Computed values

Compound	Space group	System	Functional	Remark	Result	experiment
K3CaB2O6	C2/m, monoclinic	-	r²SCAN	-	bulk elastic modulus 43 GPa	-
V13RaO18	P1, triclinic	gap: own, wavelength: 227, thickness: 500	r2SCAN+U with independent particles and r2SCAN+U's gap, at long wavelengths	-	long-wavelength refractive index (IPA) 3.02; independent-particle birefringence Δn in the long-wavelength limit 0.802	-
SnHfSc	P63/mmc, hexagonal	-	r²SCAN	-	maximum atomic magnetic moment μ_max 0.26 Bohr magnetons; saturation magnetisation μ_0M_s 0.11 T; magnitude of the spin polarisation P at the Fermi energy 17 %; energy by which FM order is favored over the best competing order 4 meV per magnetic atom	-
Sc2CaTe4 (10-1)	P2/m, monoclinic	-	r2SCAN+rVV10	may be polar	surface formation energy 0.58 J/m²	-
Pd5HoAs	P4/mmm, tetragonal	-	r²SCAN	-	bulk elastic modulus 149 GPa	-
rock salt holmium monosulfide	-	-	PBEsol with the coupling to phonons	-	Sommerfeld coefficient 3.18 mJ/(mol K²)	-
Ir5V	P4/mmm, tetragonal	-	r²SCAN	-	ΔH_f -0.34 eV atom⁻¹	-
DyAl3(BO3)4 (dysprosium aluminium borate)	R32, rhombohedral	(10-10) facet	r²SCAN	-	surface formation energy 1.72 J/m²	-
NbCaO3	Pnma, orthorhombic	-	linear response in r2SCAN	-	electron-phonon interaction constant λ 0.35	-
monoclinic niobium(IV) telluride	-	-	vdW-DF3-opt2	-	ΔH_f -0.46 eV atom⁻¹	-
ordered Ga0.2Al0.8Sb	Imm2, orthorhombic	-	r²SCAN	-	lattice thermal conductivity along the most conductive direction at 300 K (BTE, r2SCAN) 43.37 W/m·K; lattice thermal conductivity enhancement on isotopic purification at 300 K (r2SCAN) 2.22 %	-
TiAg3Te4	Cmmm, orthorhombic	-	r2SCAN+rVV10, with independent particles	-	thin-film extinction coefficient (k) at λ = 365 nm 1.99; film n at 365 nm 2.50	-
tetragonal silver indium diselenide	-	-	Boltzmann equation in r2SCAN	-	wave-like tunneling fraction of the lattice thermal conductivity at 300 K from the Boltzmann transport equation with r2SCAN 13.56 %; κ_L anisotropy (max/min) at 300 K from the r²SCAN phonon BTE 1.05; r2SCAN BTE phonon thermal conductivity κ_ph in the direction of poorest heat conduction at 300 K 0.80 W/m·K; mean fractional phonon linewidth at T = 300 K from r²SCAN Boltzmann transport calculations 6.37 %; direction-averaged lattice contribution to the thermal conductivity at 300 K from Boltzmann transport theory at the r2SCAN level 0.82 W/m·K; r²SCAN κ_l,avg at T = 300 K and grain size d = 20 nm 0.463 W/m·K	thermal conductivity = 3 W/(m K) (chalcopyrite, 300 K)
ReBa2NaO6	I4/m, tetragonal	-	r²SCAN	-	volume per atom 14.3 Å³ per atom	ReBa2NaO6 (Fm-3m): volume = 14.18 Å³/atom (diffraction)
SnHf3C	Cmcm, orthorhombic	-	GGA-PBEsol	-	bulk elastic modulus 146 GPa	-
Mg6GeO8	Fm-3m, cubic	temperature: 300	HSE	-	lattice contribution to the thermal conductivity at 300 K, maximum over all directions (Boltzmann transport, HSE06) 13.79 W/m·K; isotopically pure mean κ_L at 300 K (HSE06, BTE) 14.15 W/m·K; four-phonon scattering rate normalized to the total rate for heat-carrying phonons at 300 K (BTE at the HSE06 level) 3.3 %; cutoff MFP giving half of the total lattice thermal conductivity at 300 K by the BTE with the HSE06 hybrid functional 49.2 nm; κ_lat (a axis, 300 K, HSE06 BTE) 13.79 W/m·K; κ_L along b at 300 K (BTE, HSE06) 13.79 W/m·K	-
ZnSiAsP	I212121	(011) surface	r2SCAN+rVV10	-	surface formation energy 1.07 J/m²	-
GaZnAgS3	Cm, monoclinic	-	HSE	-	volume per atom 21.2 Å³ per atom	-
SnMgSr	Pnma, orthorhombic	-	r²SCAN	-	net magnetic moment μ 0.00 μ_B/atom	-
VCaO2	R-3m, rhombohedral	-	r2SCAN+U	-	stabilisation energy of non-collinear magnetic order with respect to the lowest-energy collinear order 6.9 meV per magnetic atom; noncollinear stabilization energy with the crystal structure held fixed 13.9 meV per magnetic atom; energy lowering from the most stable planar or collinear to a non-coplanar spin structure 0.0 meV per magnetic atom; energy gain ΔE of the lowest spin order identified, collinear or noncollinear, vs. the candidate's own order 6.9 meV per magnetic atom; angle between the nearest non-collinear spins 120 degrees; net magnetic moment per magnetic atom with unconstrained spin directions 0.00 Bohr magnetons	-
lanthanum zirconium oxide pyrochlore	-	-	r2SCANh	-	electronic contribution to the dielectric constant 4.25; lowest optical phonon frequency ω_opt(Γ) 55 cm-1; wavenumber of the highest vibrational mode at the Brillouin zone center with TO–LO splitting 747 cm-1	-
Cs2Te (caesium telluride)	Pnma, orthorhombic	-	HSE	-	computed E_g^dir 2.71 eV	band gap = 3.3 eV
ordered Hf0.5Ti0.5W2	F-43m, cubic	-	r2SCAN, with independent particles	-	thin-film extinction coefficient (k) at λ = 193 nm 2.68; film n at 193 nm 1.61; thickness for OD 3 at 193 nm 40 nm	-
MgTeO4	P21/c	-	r²SCAN	-	ΔH_f -1.77 eV atom⁻¹	-
AgCaSb	Pnma, orthorhombic	-	r²SCAN	-	shear modulus μ 28 GPa; Young's modulus 72 GPa	-
ZrSbO4	P-1, triclinic	-	r²SCAN	-	net magnetic moment μ 0.00 μ_B/atom	-
scheelite hafnium germanate	-	gap: HSE06, wavelength: 589, thickness: 500	r2SCAN+rVV10 with independent particles and HSE06's gap, at 589 nm	-	sub-direct-gap refractive index n(589 nm) 2.03; refractive-index anisotropy Δn at 589 nm (when below the direct energy gap) 0.050	-
PbFCl-type lanthanum fluoroselenide	P4/nmm, tetragonal	wavelength: 193, thickness: 2000, diameter: 50, bias: 3, gap: HSE06, bands: semilocal	a photodiode's simulation (drift-diffusion, with HSE06's gap and AMSET on r2SCAN's bands)	-	bandwidth (BW) as a photodiode 1.48 GHz; QE (λ = 193 nm) 100 %; bandwidth × quantum efficiency 1.48 GHz; saturation current density J_sat 111.2 A/cm²	-
ZrHfC	Imma, orthorhombic	spin-orbit: if heavy	Ziman's formula (on r2SCAN's electron-phonon coupling, with PBEsol's spin-orbit correction)	-	temperature coefficient of resistivity (TCR) due to electron-phonon scattering at 300 K 0.409 % per K	-
ZnSn(BO3)2	R-3	-	harmonic phonons in HSE06 (as a correction to r2SCAN's)	-	HSE06 mean phonon frequency ⟨ω⟩ 540 cm-1; ZPE (HSE06) 100.5 meV/atom; HSE06-calculated lowest vibrational frequency among modes that double the unit cell (negative for an unstable mode) 85 cm-1; maximum phonon frequency (HSE06) 1420 cm-1	-
UCr2O6	P-31m, trigonal	-	r2SCAN+U	-	ΔH_f -2.83 eV atom⁻¹	-
Cu3IrMg2 (11-23)	R-3m, rhombohedral	-	r²SCAN	-	surface formation energy 1.57 J/m²	-